DFT results

When Ga3AlAs4 (Cm) is calculated with DFT-LDA, the hole mass (harmonic mean over directions) is 0.125 m_e.
We ran HSEsol on antiperovskite Sc$_{3}$InN (Pm$\bar{3}$m, no. 221) (at 6 GPa) and found that its density of states within about 0.2 eV of the Fermi level is 0.357 states/eV per atom.
We ran hybrid DFT (HSE06) on ZnV2O4 (I41/amd) (at 6 GPa) and found that its largest spin moment on one atom is 1.810 μB. In experiments on ZnV2O4 (I41/amd) at ambient pressure, the ordered moment is 0.65 μB (for V, 1.8 K, neutron powder diffraction).
When Co$_{6}$BGe$_{2}$ (P$\bar{6}$2m, no. 189) is calculated with vdW-DF-cx (remark: doubtful: it includes the strain energy of another functional's geometry), the formation energy is -0.2 eV per atom.
When HgMg$_{7}$S$_{6}$Se$_{2}$ (P3m1, no. 156) is calculated with hybrid DFT (HSE06), the calculated smallest direct gap is 2.387 eV.
When Cd$_{2}$Zn$_{4}$S$_{5}$Te (P3, no. 143) is calculated with GLLB-SC, the hole mass (harmonic mean over directions) is 0.434 m_e.
We ran DFT (r2SCAN) on titanium niobium silicide (TiNb$_{2}$Si$_{2}$) (P4/mbm, no. 127) (-1.5% biaxial strain in the (001) plane) and found that its density of states within about 0.2 eV of the Fermi level is 0.250 states/eV per atom, its energy relative to the unstrained cell is 9.129 meV/atom and its mean in-plane stress, positive in tension is -6.164 GPa.
When PbSnHgSe3 (Imm2) is calculated with DFT (PBEsol), the formation energy is -0.3 eV per atom.
When C$_{6}$H$_{18}$N$_{8}$O$_{6}$S$_{2}$ (P$\bar{1}$, no. 2) (-1.2% biaxial strain in the (001) plane) is calculated with rVV10 (remark: doubtful), the hole mass (harmonic mean over directions) is 6.406 m_e.
When magnesium tin phosphide (MgSn$_{2}$P$_{2}$) (R$\bar{3}$m, no. 166) is calculated with hybrid DFT (HSE06) (remark: without LO-TO splitting), the highest zone-center phonon frequency is 286 cm⁻¹.
We ran OFR2 on the Hf-Au-Ag compound HfAuAg (I4mm, no. 107) and found that its density of states within about 0.2 eV of the Fermi level is 0.508 states/eV per atom and its mean Fermi velocity is 2.458 10⁵ m/s.
When Ge$_{3}$Si$_{3}$N$_{8}$ (R3, no. 146) (+0.75% biaxial strain in the (0001) plane) is calculated with hybrid DFT (HSE06), the calculated smallest direct gap is 4.563 eV.
When RbInBiH (R3m) is calculated with HSE12s, the calculated band gap is 0.4 eV.
We ran r2SCAN+D3(BJ) on C$_{5}$H$_{13}$N$_{3}$O$_{3}$ (P$\bar{1}$, no. 2) (-1% biaxial strain in the (001) plane) and found that its longest distance from C to its first shell of neighbours is 1.315 Å and its strain normal to the (001) plane is 0.651 %.
When Si$_{2}$HCl$_{5}$ (P2$_{1}$/c, no. 14) is calculated with HSE06+D3 (remark: doubtful: the result may have an error that comes from the set-up or the analysis), the mean distance from the Si site to its first shell of neighbours is 1.752 Å.
When Sn$_{4}$Si$_{3}$Ge (P3m1, no. 156) (+1.5% biaxial strain in the (0001) plane) is calculated with DFT (r2SCAN), the calculated band gap is 0.2 eV.